DFT results

We ran EAM (force field) on FePd (Pm-3m) (remark: not the ground state; without LO-TO splitting) and found that its ω_max(Γ) is 226 cm^-1.
We ran PBE on Hf1 O7 Sc2 Zr1 (Cmc21, #36) (on the lattice of Sc2ZrGeO7) and found that its mean NN distance is 2.006 angstrom and its Hf-site bond length averaged over the 5 nearest neighbours is 2.013 angstrom.
When As1 H1 Li4 (I41/a, #88) is calculated with PET-MAD-S 1.6 (machine-learned potential), the bulk modulus is 27 GPa.
When titanium disilicide (Fm-3m, #225) is calculated with PBE, the volume is 17.6 A^3/atom. In the lab, TiSi2 (Fddd) shows a volume of 14.14 Å³/atom (diffraction).
When wurtzite magnesium selenide (P63mc, #186) (+1.8% shear strain between [0001] and [11-20]) is calculated with PBEsol, the static dielectric constant is 7.3.
We ran r2SCAN on Be2 Nb1 Si2 Y1 (P-3m1, #164) (+1% biaxial strain in the (0001) plane) and found that its calculated energy gap is 0.00 eV.
We ran PBEsol on face-centered cubic lutetium and found that its elastic modulus C44 is 36.04 GPa.
When I2 O6 Zn1 (P21, #4) (+0.75% biaxial strain in the (001) plane) is calculated with PBEsol, the calculated Eg^dir is 2.968 eV.